antiperovskite Ca₃PbN was studied in DFT (r2SCAN), where its maximum magnetic moment on an individual atom equals 0.20 μB, its magnetization equals 0.05 T, its magnitude of the spin polarization at the Fermi level equals 35 % and its lowest energy among non-FM spin configurations, referenced to FM equals 10 meV per magnetic atom.
Within DFT (r2SCAN), Ti3SnH (space group P63/mmc) is found to have a maximum magnetic moment on an individual atom of 0.31 μB, a magnetization of 0.26 T, a magnitude of the spin polarization at the Fermi level of 56 % and a lowest energy among non-FM spin configurations, referenced to FM of 5 meV per magnetic atom.
Heusler Pd₂MnAl (space group No. 225) was studied in DFT (r2SCAN) (remark: the magnetic order is undecided), where its maximum magnetic moment on an individual atom equals 4.07 μB, its magnetization equals 0.88 T, its magnitude of the spin polarization at the Fermi level equals 19 % and its lowest energy among non-FM spin configurations, referenced to FM equals 1 meV per magnetic atom. Experiment gives Pd2MnAl (cubic, Pm-3m) an ordered moment of 4.4 μB (for Mn, 4.2 K).
Within r2SCAN+rVV10, Cs₂MnGeCl₆ (space group No. 38) is found to have a maximum magnetic moment on an individual atom of 4.38 μB, a magnetization of 0.00 T and a lowest energy among non-FM spin configurations, referenced to FM of -36 meV per magnetic atom.
CuNiF₆ (copper nickel fluoride) (space group No. 148) was studied in r2SCAN+U, where its maximum magnetic moment on an individual atom equals 2.17 μB and its magnetization equals 0.13 T.
LiYb₂Pt₂ intermetallic (space group No. 71) was studied in DFT (r2SCAN) (remark: the magnetic order is undecided), where its maximum magnetic moment on an individual atom equals 0.20 μB, its magnetization equals 0.04 T, its magnitude of the spin polarization at the Fermi level equals 77 % and its lowest energy among non-FM spin configurations, referenced to FM equals -2 meV per magnetic atom.
Within DFT (r2SCAN), Li₆BaZn₂ intermetallic (space group No. 164) is found to have a maximum magnetic moment on an individual atom of 0.10 μB, a magnitude of the spin polarization at the Fermi level of 1 % and a lowest energy among non-FM spin configurations, referenced to FM of 36 meV per magnetic atom.
Within DFT (r2SCAN), KFeSe₂ (potassium iron selenide) (space group No. 119) is found to have a maximum magnetic moment on an individual atom of 3.47 μB, a magnetization of 0.00 T and a lowest energy among non-FM spin configurations, referenced to FM of -418 meV per magnetic atom. Experimentally, KFeSe2 (C2/c) has an ordered moment of 3 μB (powder, for Fe, neutron diffraction).
Within DFT-PBE, ScCrB₄ (scandium chromium boride) (space group No. 65) is found to have a maximum magnetic moment on an individual atom of 0.80 μB, a magnetization of 0.00 T, a magnitude of the spin polarization at the Fermi level of 0.0 % and a lowest energy among non-FM spin configurations, referenced to FM of -36 meV per magnetic atom.
Sr2PdH6 (space group Fm-3m) was studied in DFT (r2SCAN) (remark: the magnetic order is undecided), where its maximum magnetic moment on an individual atom equals 0.19 μB, its magnetization equals 0.00 T, its magnitude of the spin polarization at the Fermi level equals 0.0 % and its lowest energy among non-FM spin configurations, referenced to FM equals -3.2 meV per magnetic atom.
Within DFT (r2SCAN), YbRuH₃ (ytterbium ruthenium hydride) (space group No. 221) (remark: the magnetic order is undecided) is found to have a maximum magnetic moment on an individual atom of 0.22 μB, a magnetization of 0.05 T, a magnitude of the spin polarization at the Fermi level of 70 % and a lowest energy among non-FM spin configurations, referenced to FM of 2.4 meV per magnetic atom.
Within r2SCAN+rVV10, ZrCl (space group P-3m1) (remark: the magnetic order is undecided) is found to have a maximum magnetic moment on an individual atom of 0.07 μB, a magnetization of 0.04 T, a magnitude of the spin polarization at the Fermi level of 39 % and a lowest energy among non-FM spin configurations, referenced to FM of 3 meV per magnetic atom.
Within r2SCAN+rVV10, NaHfSe₂ (sodium hafnium selenide) (space group No. 194) (remark: the magnetic order is undecided) is found to have a maximum magnetic moment on an individual atom of 0.37 μB, a magnetization of 0.12 T, a magnitude of the spin polarization at the Fermi level of 34 % and a lowest energy among non-FM spin configurations, referenced to FM of 1.7 meV per magnetic atom.
Within DFT (r2SCAN), CeIrN (cerium iridium nitride) (space group No. 131) (remark: the magnetic order is undecided) is found to have a maximum magnetic moment on an individual atom of 0.80 μB, a magnetization of 0.20 T, a magnitude of the spin polarization at the Fermi level of 63 % and a lowest energy among non-FM spin configurations, referenced to FM of 3.4 meV per magnetic atom.
Within DFT (r2SCAN), GdCo2B2C (space group I4/mmm) is found to have a maximum magnetic moment on an individual atom of 6.91 μB, a magnetization of 0.00 T and a magnitude of the spin polarization at the Fermi level of 0.0 %.
Within DFT (r2SCAN), MnHfN₂ (manganese hafnium nitride) (space group No. 141) is found to have a maximum magnetic moment on an individual atom of 3.87 μB, a magnetization of 1.16 T, a magnitude of the spin polarization at the Fermi level of 6 % and a lowest energy among non-FM spin configurations, referenced to FM of 13.4 meV per magnetic atom.
Ruddlesden-Popper Sr₂MnO₄ was studied in r2SCAN+U, where its maximum magnetic moment on an individual atom equals 2.55 μB, its magnetization equals 0.00 T and its lowest energy among non-FM spin configurations, referenced to FM equals -57 meV per magnetic atom. In the lab, it shows an ordered moment of 2.42 μB (K2NiF4 type, for Mn, along c, neutron diffraction).
Within DFT (r2SCAN), CaCu5-type lanthanum pentanickel is found to have a maximum magnetic moment on an individual atom of 0.49 μB, a magnetization of 0.25 T, a magnitude of the spin polarization at the Fermi level of 56 % and a lowest energy among non-FM spin configurations, referenced to FM of 26 meV per magnetic atom.
Within r2SCAN+rVV10, Ba₃Mn₂Cd₄Sb₆ (barium manganese cadmium antimonide) (space group No. 12) is found to have a maximum magnetic moment on an individual atom of 4.27 μB, a magnetization of 0.00 T and a lowest energy among non-FM spin configurations, referenced to FM of -136 meV per magnetic atom.
KNaNiP (potassium sodium nickel phosphide) (space group No. 11) was studied in r2SCAN+rVV10 (remark: the magnetic order is undecided), where its maximum magnetic moment on an individual atom equals 0.19 μB, its magnetization equals 0.00 T, its magnitude of the spin polarization at the Fermi level equals 0.0 % and its lowest energy among non-FM spin configurations, referenced to FM equals -2.6 meV per magnetic atom.
LiMnSb (lithium manganese antimonide) (space group No. 164) was studied in DFT (r2SCAN), where its maximum magnetic moment on an individual atom equals 4.15 μB, its magnetization equals 0.00 T and its lowest energy among non-FM spin configurations, referenced to FM equals -251.3 meV per magnetic atom.
Zr₂HIBr₅ (space group No. 8) was studied in optB86b-vdW, where its maximum magnetic moment on an individual atom equals 0.13 μB.
ZrCoAl (space group P-62m) was studied in DFT (r2SCAN), where its maximum magnetic moment on an individual atom equals 1.01 μB, its magnetization equals 0.00 T, its magnitude of the spin polarization at the Fermi level equals 0.0 % and its lowest energy among non-FM spin configurations, referenced to FM equals -34 meV per magnetic atom.
Within DFT (r2SCAN), CaCr2B6 (space group Immm) is found to have a maximum magnetic moment on an individual atom of 1.09 μB, a magnetization of 0.00 T, a magnitude of the spin polarization at the Fermi level of 0.0 % and a lowest energy among non-FM spin configurations, referenced to FM of -41 meV per magnetic atom.